Formula, Space group, System, Method, Remark, Result, experiment
willemite-II Si3N4, I-43d, -, PBE, doubtful, direction-averaged hole mass mh (harmonic mean) 1.351 mₑ, -
hexagonal GaN, -, "+1.5% biaxial strain in (0001), no Poisson relaxation", PBE, -, average nearest-neighbor distance ⟨dNN⟩ 1.987 Å; smallest first-neighbour distance of gallium 1.987 Å; maximum first-shell Ga–neighbour separation r_max 1.990 Å, -
ScInAl2N4, P2/m, -, LDA, -, cell volume per atom 9.9 Å³/atom, -
ZrTiSe4, P-4m2, -, PBEsol, -, density 5.739 g cm⁻³; average nearest-neighbor distance ⟨dNN⟩ 2.613 Å; cell length a 4.499 Å; lattice parameter c 6.504 Å; mean distance between the selenium site and the 2 closest atoms 2.613 Å, -
rhombohedral Ni3Pd4, R-3m, under biaxial strain of +3% in the (0001) plane, PBEsol, -, density of states within about 0.2 eV of the Fermi energy 1.606 states/eV per atom; spin polarization around the Fermi energy -70.12 %; max. atomic spin moment ms 0.936 μ_B; elastic strain energy 24.28 meV/atom; average in-plane stress (tensile positive) 9.337 GPa, -
GaAlSb2, R3m, -, SevenNet-0 (machine-learned potential), without LO-TO splitting, highest phonon wavenumber at q = 0 (without LO–TO splitting) 280 1/cm, -
cubic Pd2RhFe, Fm-3m, -, rSCAN, -, net magnetization 1.07 Bohr magnetons per atom, -
SrBi2Te4, -, sheet, PET-OMAD-S (machine-learned potential), -, enthalpy of formation -0.60 eV atom⁻¹, -
tetragonal ordered Zr0.25Ti0.75Se2, P-4m2, under biaxial strain of +1% in the (100) plane, MACE-MPA-0 (machine-learned potential), -, cell volume per atom 25.0 Å³/atom, -
orthorhombic ordered In0.75Ga0.25P, Amm2, -, LDA, -, calculated Eg^dir 0.481 eV, "In0.75Ga0.25P (P63mc): band gap 1.6 eV (nanostructure, 10 K, photoluminescence assigned to band-to-band emission)"
Ga5AlAs6, R3, +2.4% biaxial strain in the (0001) plane, PBE, -, ε⊥ (normal to the (0001) plane) -0.870 %, -
tetragonal BiGa3Tl3Li, P4mm, -, PBE+D3, doubtful: it includes the strain energy of another functional's geometry, enthalpy of formation -0.07 eV atom⁻¹, -